[DFT-r2SCAN] HfTaCSi in R3m: unit cell dimension a = 3.206 Å, cell length c = 19.81 Å, density = 11.29 g/cm³, average distance from each atom to its closest neighbor = 2.342 Å
[DFT-PBE] orthorhombic CuGaF4 in No. 65 (remark: doubtful): mean density of states in a window of roughly ±0.2 eV centred on E_F = 0.224 states/eV per atom
[DFT-PBE] HfZrN2 in P4/mmm, +2% biaxial strain in the (001) plane: lowest Γ-point phonon frequency excluding acoustic modes (imaginary reported as negative) = 162.3 cm⁻¹
[DFT (LDA)] tetragonal Fe3Ga in No. 139 (remark: not the ground state): mean density of states in a window of roughly ±0.2 eV centred on E_F = 1.315 states/eV per atom, average Fermi velocity = 1.935 10⁵ m/s, spin polarization ratio near the Fermi energy = 14.04 %, maximum spin magnetic moment on a single atom = 1.278 Bohr magnetons; vs expt.: Fe3Ga (Fm-3m): ordered moment = 1.5 μB (for Fe, 298 K, site A)
[r²SCAN+D3(BJ)-ATM] AlBNAs in P-6m2 (remark: doubtful: it relaxed to a cell whose proportions differ from the given one's by over 8%): atomic volume = 15.8 Å³/atom
[DFT-PBE] orthorhombic LaMnSi2 in No. 63, (010) in-plane biaxial strain of -1%: calculated bandgap = 0.00 eV
[DFT-PBEsol] orthorhombic BaAg2TiSe4 in No. 23, under biaxial strain of +2% in the (001) plane, other dimensions fixed: total energy per atom referenced to zero strain = 5.262 meV per atom, mean in-plane normal stress in the tension-positive convention = 1.625 GPa
[DFT-r2SCAN] monoclinic CSi11 in No. 5: enthalpy of formation = 0.08 eV/atom
[MACE-MPA-0 (machine-learned potential)] rhombohedral Ni3Cu3In2 in No. 166: atomic volume = 13.7 Å³/atom
[DFT-PBEsol] trigonal TiGeCSi in No. 156: unit cell dimension a = 3.626 Å, cell length c = 5.520 Å, density = 4.243 g/cm³, average distance from each atom to its closest neighbor = 2.056 Å
[mBJ] hexagonal Be2YN2Cl in No. 187 (remark: doubtful): direction-averaged hole mass m_h (harmonic mean) = 1.311 m0
[PET-OMAD-S (machine-learned potential)] stannite Cu2ZnGeSe4 in I-42m, +3% biaxial strain in the (001) plane: atomic volume = 21.8 Å³/atom; vs expt.: unstrained Cu2ZnGeSe4 (I-42m): volume = 21.73 Å³/atom (diffraction)